When a neutral Ga vacancy (V$_{\mathrm{Ga}}$) in orthorhombic La$_{4}$Ga$_{6}$O$_{15}$ (Ima2) (Ga-rich conditions) is calculated with r2SCAN meta-GGA, the ΔE$_{f}$ is 6.73 eV. When CoBe3 (I4/mmm) is calculated with r2SCAN meta-GGA (remark: the magnetic order is undecided), the maximum local magnetic moment is 1.00 Bohr magnetons, the saturation magnetisation μ_0M_s is 0.16 T and the magnitude of the spin polarisation of the Fermi-level density of states is 4 %. When the B interstitial (B$_{\mathrm{i}}$) in orthorhombic Ca$_{2}$ScO$_{3}$ (Immm) is calculated with r2SCAN meta-GGA, the effective volume of one added boron atom is 23.7 Å^3 and the change in total magnetic moment of the cell on adding one B atom is 0.00 Bohr magnetons. We ran DFT-LDA on tetragonal Sr$_{8}$HgBi$_{5}$ (I$\bar{4}$) and found that its bulk elastic modulus is 33 GPa. When cubic Ba$_{2}$HoBiO$_{6}$ (Fm$\bar{3}$m) is calculated with HSE06 hybrid DFT (remark: 4f levels left out), the calculated smallest valence-to-conduction band separation at the same k-point is 3.71 eV. We ran r2SCAN meta-GGA on tetragonal CuZn$_{2}$AlS$_{4}$ (I$\bar{4}$2m) and found that its density ρ is 3.83 g/cm^3, its E$_{hull}$ (compound itself excluded from the hull) is 1 meV per atom and its E$_{coh}$ is 3.76 eV atom⁻¹. When tetragonal Ti$_{3}$B$_{2}$(101) surface (P4/mbm) is calculated with r2SCAN meta-GGA, the E$_{surf}$ is 2.71 J/m². When rhombohedral NaIrSe$_{2}$(0001) surface (R$\bar{3}$m) is calculated with r2SCAN+rVV10, the ionization potential (IP) is 2.23 eV. When cubic TaRu$_{3}$ (Pm$\bar{3}$m) (pH: 7) is calculated with a Pourbaix diagram (r2SCAN, with tabulated energies of ions and oxides), the Pourbaix decomposition energy at pH 7 and 1.23 V is 4.27 eV atom⁻¹, the atomic fraction lost to dissolution or gas evolution at pH 7 and 1.23 V (excluding O and H) is 0.00 % and the volume ratio of oxygen-containing solid products to the parent phase at pH 7 and 1.23 V is 2.3. We ran r2SCAN+rVV10 on monoclinic CrTaSe$_{5}$ (P2$_{1}$/m) and found that its energy of exfoliation is 27.71 meV/Å². We ran r2SCAN meta-GGA on the Be interstitial (Be$_{\mathrm{i}}$) in orthorhombic Ti$_{3}$Nb$_{2}$B$_{6}$ (Cmmm) and found that its change in total magnetic moment of the cell on adding one Be atom is 0.00 Bohr magnetons. We ran r2SCAN meta-GGA on monoclinic K$_{2}$Ni$_{2}$C$_{12}$O$_{12}$·2H$_{2}$O (P2$_{1}$/c) (remark: the magnetic order is undecided) and found that its total magnetic moment per atom is 0.06 μB/atom. We ran DFT-LDA on triclinic Hg$_{8}$Bi (P$\bar{1}$) and found that its flatness of the equilibrium crystal shape is 1.09, its elongation of the equilibrium crystal habit is 1.11 and its E$_{f}$ of a 5 nm nanoparticle is 0.101 eV atom⁻¹. When monoclinic Cu$_{4}$ScAl$_{3}$(SO$_{4}$)$_{8}$(20$\bar{1}$) surface (C2/m) is calculated with r2SCAN meta-GGA, the ionization potential (IP) is 5.47 eV. We ran HSE06 hybrid DFT on monoclinic PuNbO$_{4}$ (C2/c) and found that its maximum local magnetic moment is 4.47 Bohr magnetons, its saturation magnetisation μ_0M_s is 0.00 T and its ferromagnetic stabilization energy relative to the lowest competing magnetic order is -8 meV per magnetic atom. We ran derived from a search for surface states (r2SCAN+rVV10) on tetragonal Hg$_{2}$CdZnS$_{4}$ (I$\bar{4}$) (remark: may differ on a face or cut of like energy) and found that its semilocal E$_{g}$(surface)/E$_{g}$(bulk) is 92 %. We ran RPBE on Heusler Co$_{2}$FeGe(110) surface (Fm$\bar{3}$m) (slab: large) and found that its DFT (RPBE) adsorption energy for H* is -0.557 eV. When the (0001) surface of Na6LiBa2 (P-3m1) is calculated with r2SCAN+rVV10, the vacuum work function is 2.75 eV. When hexagonal Lu$_{3}$Tl(10$\bar{1}$0) surface (P6$_{3}$/mmc) is calculated with r2SCAN meta-GGA (remark: on (10−10)), the r²SCAN barrier height E$_{b}$ for dissociative chemisorption of gaseous H$_{2}$ is 0 eV. We ran r2SCAN meta-GGA on a neutral N vacancy (V$_{\mathrm{N}}$) in tetragonal Y$_{4}$ZrN$_{5}$ (I4/m) and found that its net magnetic moment of the vacancy supercell relative to the pristine supercell is 0.00 Bohr magnetons. We ran HSE06 hybrid DFT on monoclinic SrBi$_{2}$ (P2$_{1}$/m) and found that its calculated VBM–CBM gap is 0.00 eV. In experiments on Fe (Fm-3m), the density is 7.65 g/cm³ (γ, fcc, high-temperature phase) and the cohesive energy is 95.2 kcal/mol (γ, standard sublimation enthalpy). When fcc Fe (Fm-3m) is calculated with r2SCAN meta-GGA, the density ρ is 7.64 g/cm^3, the E$_{hull}$ (compound itself excluded from the hull) is 102 meV per atom, the E$_{coh}$ is 4.56 eV atom⁻¹ and the DOS(E$_{F}$) is 0.76 per eV per atom. When rhombohedral Sr$_{2}$Zr$_{7}$O$_{16}$ (R$\bar{3}$) is calculated with DD-r2SCANH with spin-orbit coupling, the excess of the smallest direct bandgap over the fundamental bandgap at the DD-r2SCANH level is 0.17 eV. We ran r2SCAN meta-GGA on rhombohedral Ti$_{3}$ON (R3c) and found that its G is 127 GPa and its elastic modulus is 322 GPa. When pyrochlore cadmium pyroantimonate is calculated with r2SCAN+rVV10, the density ρ is 7.12 g/cm^3, the E$_{hull}$ (compound itself excluded from the hull) is -57 meV per atom and the E$_{coh}$ is 4.17 eV atom⁻¹. In experiments on AlN (wurtzite, P63mc), the band gap is 6.28 eV (300 K). When rock-salt aluminum nitride is calculated with HSE06 hybrid DFT, the calculated VBM–CBM gap is 6.08 eV. When the (11-20) surface of Fe3Al2Ge (P-3m1) (no spin) is calculated with r2SCAN+rVV10, the E$_{surf}$ is 2.61 J/m². We ran r2SCAN+rVV10 on YSbSe3 (Pnma) and found that its bulk elastic modulus is 41 GPa. We ran HSEsol on monoclinic SrHgS$_{2}$ (C2/m) and found that its enthalpy of formation is -1.26 eV atom⁻¹. When rhombohedral Al$_{6}$C$_{3}$N$_{2}$(0001) surface (R$\bar{3}$m) is calculated with r2SCAN meta-GGA, the vacuum work function is 3.64 eV. We ran r2SCAN meta-GGA on orthorhombic MgZn$_{2}$S$_{3}$(010) surface (Cmc2$_{1}$) and found that its E$_{surf}$ is 0.54 J/m². We ran DFT (PBEsol) on orthorhombic Sc$_{2}$Ir$_{3}$Al(151) surface (Cmmm) and found that its vacuum work function is 4.07 eV.